crystal  symmetry  system  measured  theory  remark  result
orthorhombic NaGaTi$_2$O$_6$ (sodium gallium titanium oxide)  Cmcm  (010) surface  -  band alignment in G0W0 (on r²SCAN's bands)  -  E$_{vac}$ − E$_{VBM}$ (G0W0, lowest-energy surface) 6.82 eV; electron affinity χ of the lowest-energy surface from G_0W_0 1.43 eV
tetragonal Al$_2$VO$_4$ (aluminum vanadium oxide)  P4$_1$22  H in an interstitial position (H$_\text{i}$)  -  r²SCAN+U  -  partial atomic volume of a single added H atom 3.1 Å^3; change in total cell magnetisation on addition of one hydrogen atom 1 Bohr magnetons
monoclinic Li$_4$CoNi$_2$CuSn$_4$  P2$_1$/m  (10-2) surface  -  r2SCAN meta-GGA  -  surface energy γ 0.8 J/m^2
tetragonal K$_2$Ni$_4$CuSn$_3$ intermetallic  I4/mmm  -  -  a learned potential, on slabs that it relaxed and DFT didn't  -  ⟨γ⟩_Wulff (MLIP-relaxed slabs, not DFT-relaxed) 0.35 J/m^2; fractional contribution of the dominant facet family to the Wulff surface area, using MLFF-relaxed rather than DFT-relaxed slabs 69 %; Wulff shape flatness (MLIP-relaxed slabs, no DFT relaxation) 4.24; equilibrium morphology elongation (slabs optimised with an ML potential, not with DFT) 1; equilibrium morphology sphericity (slabs optimised by ML potential, not by DFT) 0.66
cubic TaRu$_3$ intermetallic  Pm-3m  (111) surface  -  r2SCAN meta-GGA  -  work function Φ 4.7 eV
hexagonal Fe$_6$Sn$_2$B (iron tin boride)  P-62m  -  -  r2SCAN meta-GGA  -  volume per atom 13 A^3/atom
trigonal CaIr$_2$O$_6$ (calcium iridium oxide)  P-31m  neutral missing O atom (v$_\text{O}$), O-rich regime  -  r2SCAN meta-GGA  -  formation enthalpy 3.0 eV
Er8Os5Cu3  P4/mmm  -  -  r2SCAN meta-GGA  4f levels left out  calculated energy gap 0.0 eV
Na4Ag4GaAl7O16  P3m1  -  -  HSE06 hybrid DFT  -  calculated band gap with SOC 3.54 eV; ρ$_{calc}$ 5.22 g/cc; ΔE vs. competing phases 28 meV per atom
monoclinic Na$_2$(NO$_2$)(NO$_3$)  C2  (111) surface  -  r2SCAN meta-GGA  -  surface energy γ 0.2 J/m^2
hexagonal Ti$_2$InB$_2$ (titanium indium boride)  P-6m2  -  -  r2SCAN meta-GGA  -  B$_0$ 156 GPa
cubic Y$_3$Ga$_5$O$_{12}$ (yttrium gallium oxide)  Ia-3d  -  bulk modulus 175 GPa (garnet, single crystal, from measured elastic constants, Brillouin scattering)  r2SCAN meta-GGA  -  B$_0$ 176 GPa
orthorhombic Ca$_2$NiCu$_2$ intermetallic  Cmcm  -  -  r2SCAN meta-GGA  -  shear modulus G 24 GPa; Young's modulus 63 GPa
cubic BSb  -  -  -  r2SCAN meta-GGA  -  ρ$_{calc}$ 6.09 g/cc; ΔE vs. competing phases 305 meV per atom; atomization energy per atom 4.04 eV atom⁻¹
cubic Lu$_2$O$_3$  -  -  band gap 5.5 eV (optical edge)  DD-r²SCANH with spin-orbit coupling  -  calculated energy gap 6.4 eV
orthorhombic WB (tungsten boride)  Pnma  -  WB (I41/amd): density 15.2 g/cm³ (298 K); WB (tetragonal, I41/amd): cohesive energy 7.73 eV per atom (atomization energy from thermochemical data at 298 K)  r2SCAN meta-GGA  -  ρ$_{calc}$ 15.57 g/cc; atomization energy per atom 7.42 eV atom⁻¹; Fermi-level density of states 0.412 per eV per atom